Simulation summary

- MoSSe [P-6m2, No. 187], at 1 GPa: PBE+D3(BJ) (remark: without LO-TO splitting) highest Γ-point phonon frequency 459 cm^-1 [experimental value: MoSSe (Janus 2H-type monolayer, P3m1): highest zone-centre phonon = 444 cm⁻¹ (monolayer, 10 K, Raman)]
- Cd3MnTe4 [Pmm2], +4.5% biaxial strain in the (001) plane: PBEsol volume per atom 33.5 Å³ per atom
- TiWAl6 intermetallic [P4/mmm, No. 123]: PBE (remark: without LO-TO splitting) highest Γ-point phonon frequency 364 cm^-1
- potassium cobalt oxide KCoO4 [I41/a, No. 88]: PBE (remark: doubtful) electron effective mass m* 2.76 m_e
- ZrTa3AlC5 [R3m], -2.25% uniaxial strain along [0001]: WC density of electronic states g(E) within roughly 0.2 eV on either side of the Fermi level 0.226 states/eV per atom
- LuOBiS2 [P4/nmm]: MACE-MPA-0+D3(BJ) (machine-learned potential) elastic tensor component C44 7.28 GPa, Poisson's ratio (Voigt–Reuss–Hill average) 0.344
- B2NP [P-6m2, No. 187]: rVV10 bulk modulus K 88 GPa
- SnGeSe4 [P2/m]: PBE+D3(BJ) d_min(Ge–first shell) 2.603 Å, d_max from Ge to its first coordination shell 2.605 Å
- rhombohedral GaLaO3 [R-3c], -1.2% biaxial strain in the (0001) plane: PBE elastic strain energy 3.880 meV atom⁻¹, mean biaxial stress (tension positive) -4.311 GPa
- BaPbAsI [Pmm2]: PBE a 4.508 Å, cell length b 5.451 Å, lattice parameter c 8.354 Å, density 4.419 g cm⁻³, nearest-neighbor distance averaged over all atoms 3.060 Å
- Nb2AlCN2 [I4mm, No. 107]: LDA density of electronic states g(E) within roughly 0.2 eV on either side of the Fermi level 0.277 states/eV per atom
- ordered InP0.75As0.25 [Amm2, No. 38], +2% uniaxial strain along [001]: GFN1-xTB (tight binding) elastic strain energy 1.439 meV atom⁻¹, σ_uniaxial (tensile > 0) 0.872 GPa
- ZrSe2 [Pca21]: GFN1-xTB (tight binding) volume per atom 22.9 Å³ per atom
- CoNi2Pd2 intermetallic [R3m, No. 160]: EAM (force field) bulk modulus K 157 GPa
- tin silicide SnSi2 [I-4m2, No. 119], -2.25% biaxial strain in the (001) plane, other dimensions held: LDA elastic strain energy 13.78 meV atom⁻¹, mean biaxial stress (tension positive) -4.362 GPa
- scandium zinc indium carbide ScZnInC2 [P-4m2, No. 115]: PET-OMAD-S (machine-learned potential) bulk modulus K 97 GPa